{"compound": "MnNiSe2", "space_group": "P-3m1, #164", "system": "(10-10) surface, d_slab = 6.3 Å", "method": "DFT-HSE06", "remark": "doubtful", "highest spin moment of any atom [μ_B]": 4.418}
{"compound": "AsS6Sb3", "space_group": "P21/m, #11", "system": "free-standing 2D crystal, 2-layer stack", "method": "optB86b-vdW", "CBM depth below vacuum [eV]": 4.90}
{"compound": "NiAs-type AlP", "space_group": "P63/mmc", "system": "Sn substituting for Al, 1 in 36", "method": "PET-MAD-S 1.6 (machine-learned potential)", "substitution energy E_sub [eV]": 1.59}
{"compound": "La4PdPt3P2As2O4", "space_group": "Fmm2", "method": "DFT-HSE06", "D(E) averaged from about 0.4 eV below to about 0.4 eV above EF [states/eV per atom]": 0.258}
{"compound": "HoIS", "space_group": "Pmmn, #59", "system": "free-standing 2D crystal, number of layers: 1", "method": "rVV10", "ionization potential (IP) [eV]": 6.44}
{"compound": "MoPd5", "system": "(10-10) film, about 8 Å thick ({11-20} on the underlying hexagonal axes)", "method": "WC", "vacuum work function [eV]": 4.68}
{"compound": "AuY3Zn2", "space_group": "P-3m1, #164", "method": "PET-OMat-S (machine-learned potential)", "bulk modulus [GPa]": 66}
{"compound": "AlCoTi", "space_group": "Cmcm, #63", "system": "neutral titanium-on-aluminum antisite (TiAl), 36-atom simulation cell", "method": "BEEF-vdW", "D(E) averaged from about 0.4 eV below to about 0.4 eV above EF [states/eV per atom]": 0.869}
{"compound": "triclinic bismuth tantalate", "system": "zirconium substituting for bismuth (ZrBi) (site 2 of 2), 1/4 substitution", "method": "DFT-PBEsol", "theoretical largest eigenvalue gap in the neighborhood of the Fermi level [eV]": 3.119, "theoretical E_LUMO − E_HOMO [eV]": 0.000, "measured": "undoped BiTaO4 (P-1): band gap 3.06 eV (powder, UV-vis diffuse reflectance)"}
{"compound": "As4SSc6Se", "space_group": "C2, #5", "method": "DFT-HSE06", "remark": "doubtful: it includes the strain energy of another functional's geometry", "heat of formation [eV/atom]": -1.75}
{"compound": "AgBiMg", "space_group": "P4/nmm, #129", "system": "sulfur substituting for bismuth (SBi), 1/8 substitution", "method": "DFT-r2SCAN", "D(E) averaged from about 0.4 eV below to about 0.4 eV above EF [states/eV per atom]": 0.236}
{"compound": "Sc2Te", "system": "slab model of the (100) surface, thickness ~8 Å, In replacing the outermost Sc atoms", "method": "DFT-HSE06", "theoretical band-gap energy [eV]": 0.00}